Calculated properties

With HSE, we obtain for Ca3STe2 in P-3m1 a theoretical E_g of 2.21 eV. Calculations on KHSO3 in P-1 (in the KHSeO3 lattice) with TM yield a theoretical E_g of 4.93 eV. With HSE03, we obtain for GaIn2Mg3Ba3 in P-62m ((11-20) plane strained biaxially by +2%) a theoretical E_g of 0.00 eV. With rVV10, we obtain for PbIn2Cl2Br2 in C2/m ((001) plane strained biaxially by -1.2%) a theoretical E_g of 1.75 eV. With GGA-PBEsol, we obtain for AlCoSi in Pnma a theoretical E_g of 0.00 eV. With r²SCAN, we obtain for AuOsSc2 in P4/mmm a theoretical E_g of 0.00 eV. Experiment gives unstrained NiLaO3 (R-3c) a band gap of 0 eV (a metal, no gap). With BLYP, we obtain for NiLaO3 in R-3c ((0001) plane strained biaxially by -1.5%) a theoretical E_g of 0.00 eV. Calculations on AgRh6Cr in P4/mmm with r²SCAN yield a theoretical E_g of 0.00 eV. Measurements on Te (P3121) find a band gap of 0.34 eV (298 K). Calculations on Te in P212121 with r2SCAN+D3(BJ) yield a theoretical E_g of 0.00 eV. In the lab, RuV (CsCl type, Pm-3m) at ambient pressure shows a band gap of 0 eV (a metal, no gap). With MS-PBEl, we obtain for CsCl-type RuV (under 4 GPa pressure) a theoretical E_g of 0.00 eV. When unstrained CdCu2GeS4 (orthorhombic wurtzite-like, Pmn21) is measured, the band gap is 2.05 eV (quoted from earlier experiment). With GLLB-SC, we obtain for wurtzite-stannite CdCu2GeS4 in Pmn21 ([001] axis strained uniaxially by +1.6%) a theoretical E_g of 1.66 eV. With SCAN, we obtain for MoSnSe4 in Cm a theoretical E_g of 0.00 eV. With MS2, we obtain for CaAg4P2 in R-3m a theoretical E_g of 0.00 eV. Calculations on Cs2BaPb2Te4 in C2/m with HSEsol yield a theoretical E_g of 1.30 eV. Calculations on CoFeMn2 in Amm2 ((001) biaxial strain, ε_∥ = +1%, ε_⊥ = 0) with GGA-PBEsol yield a theoretical E_g of 0.00 eV. Calculations on TiTaSi4 in P2/c ((100) plane strained biaxially by -1.5%) with GGA-PBEsol yield a theoretical E_g of 0.00 eV.